Calculations on a sheet of InGaSe2 (P3m1) (1 layer) with PBE+D3(BJ) yield a ΔHf of -0.43 eV/atom.
Calculations on In2Sc3N5(1 0 0) (C2/m) (18.6 Å thick film) with DFT-PBEsol yield a conduction band minimum below the vacuum level of 3.56 eV.
Calculations on a neutral H interstitial in α-Ti (P63/mmc) (36-atom cell) with DFT-r2SCAN yield a maximum displacement of a host atom from its unrelaxed position of 0.039 Å.
With rev-vdW-DF2, we obtain for the point defect Fe_{Mo} (next to 3 S and 3 Te) in Mo2SSeTe2 (P3m1) (1 out of 8) a total spin magnetic moment of the cell of 2.005 μB and a max. atomic spin moment ms of 1.881 μB.
With PET-OMat-S (machine-learned potential), we obtain for CoFeN (Pmn2_1) a Hill-averaged shear modulus GH of 101.9 GPa and a VRH Young's modulus of 265.5 GPa.
Calculations on vanadium on the Ti site (site 1 of 2) in W3Ti3C5 (Cm) (1 out of 9) with DFT-r2SCAN (remark: doubtful: it includes the strain energy of another functional's geometry) yield a ΔE_sub of 1.25 eV.
With DFT-PBEsol, we obtain for the (110) surface of CuTe2I (P21/c) (8.0 Å film) (remark: doubtful: the gap is so narrow that the bands may be crossed or inverted) a calculated bandgap of 0.10 eV. Measurements on bulk CuTe2I (P21/c) find an optical gap of 1.2 eV (single crystal, 298 K, spectral reflectance).
Calculations on the (11-20) surface of MgAg (R-3m) (7.5 Å film) with EAM (force field) yield a surface energy of 0.70 J/m².
Calculations on the point defect V_{Al}^{0} (site 1 of 3) in Al2Ti (Cmmm) (36-site supercell, μ_Al at the Al-rich limit) with DFT-PBE (remark: doubtful: it includes the strain energy of another functional's geometry) yield a defect formation energy of 1.87 eV.
With WC, we obtain for LaScTa2O8 (C222) (remark: doubtful: the cell and its end members may not have kept one structure) a ScTaO4–LaTaO4 mixing energy (I-4m2 endmembers as reference) of 9.207 meV/atom.
With WC, we obtain for PbSn2Si2Ge5 (C2) (remark: doubtful: it includes the strain energy of another functional's geometry) a Sn2Si3Ge5–Sn2Pb3Ge5 mixing energy (C2 endmembers as reference) of 9.608 meV/atom.
With DFT-PBE, we obtain for wurtzite cadmium telluride(10-10) (8.1 Å thick film) a calculated bandgap of 1.38 eV. In the lab, CdTe (P63mc) shows a band gap of 1.47 eV (film, UV-Vis absorption).
With DFT-PBE, we obtain for GaIn3Hg2Se8 (C2) a harmonic average of the effective mass of holes over crystal directions of 0.246 m_0.
With DFT-PBEsol, we obtain for BiBa2SbO4Cl2 (Amm2) an average ε∞ of 4.256 and a n∞ (orientational average) of 2.063.
With DFT-PBE, we obtain for a 2D form of PtTiSeS2Te an alloy formation energy referenced to the corresponding TiPtSe3Te and TiPtS3Te sheets of -20.61 meV/atom.
Calculations on Hf4Sn3 (P6/mmm) with DFT (LDA) yield a calculated bandgap of 0.00 eV.